With LDA, we obtain for rhombohedral SrPdSb₂O₆ (space group R3) a mean atomic volume of 13.9 Å^3/atom.
Calculations on tetragonal Ba₂WCuO₆ (space group I4/mmm) (+1% equibiaxial strain in (001)) with r2SCAN yield a mean atomic volume of 13.6 Å^3/atom. As measured, unstrained Ba2WCuO6 (I4/m) has a volume of 13.37 Å³/atom (diffraction).
Calculations on Ni3AlSn2 (space group P4/mmm) (at 2.5 GPa) with HSE06 yield a calculated bandgap of 0.00 eV.
Calculations on SrSnF6 (space group R-3) with r2SCANh yield a calculated Eg (direct) of 7.662 eV.
With PBEsol, we obtain for orthorhombic Al₅Sb₃Te₃ (space group Pmm2) (+1% equibiaxial strain in (001)) a calculated Eg (direct) of 0.746 eV.
Calculations on cubic Ti₃NbN (space group Pm3̄m) with PET-OMat-S (machine-learned potential) yield a longitudinal wave velocity of the polycrystalline aggregate of 6.704 km s⁻¹, a transverse sound velocity vt of the polycrystalline aggregate of 3.428 km s⁻¹ and a θD from elastic constants of 467.1 K.
With r2SCAN+D3(BJ), we obtain for monoclinic TlInCl₆ (space group C2) (remark: doubtful) a hole effective mass (harmonic mean over directions) of 1.877 m₀.
With TASK, we obtain for orthorhombic BaPdS₂ (space group Cmcm) (-1% equibiaxial strain in (001)) a calculated bandgap of 0.76 eV.
Calculations on rhombohedral In₂Al₃AsP₄ (space group R3m) (+0.8% equibiaxial strain in (0001)) with PBEsol yield a mean atomic volume of 23.1 Å^3/atom.
Calculations on rhombohedral Ru₃Co₂Al₅ (space group R3̄m) with PET-OMat-S (machine-learned potential) yield a lowest zone-center optical phonon frequency (negative if imaginary) of 112.2 cm^-1.
Calculations on hexagonal ZnCN₂ (zinc cyanamide) (space group P6₃/mmc) with evGW0@r2SCAN yield a calculated Eg (direct) of 3.987 eV.
With PET-OMAD-S (machine-learned potential), we obtain for orthorhombic InB₆N₄As₃ (space group Imm2) a mean atomic volume of 10.1 Å^3/atom.
With HSE06+D3, we obtain for orthorhombic CF₄ (tetrafluoromethane) (space group Fdd2) a mean atomic volume of 14.0 Å^3/atom. When CF4 (C2/c) is measured, the volume is 13.28 Å³/atom (diffraction).
Calculations on rhombohedral InGa₆P₃As₄ (space group R3m) (+1% equibiaxial strain in (0001)) with r2SCAN yield a strain perpendicular to the (0001) plane of -0.436 %.
Calculations on monoclinic RbAlP (space group C2/m) with HLE17 yield an electron band mass of 0.50 m₀.
With HSE06, we obtain for hexagonal Zr₆GaP₂ (space group P6̄2m) (-1.5% equibiaxial strain in (0001)) a mean atomic volume of 18.9 Å^3/atom.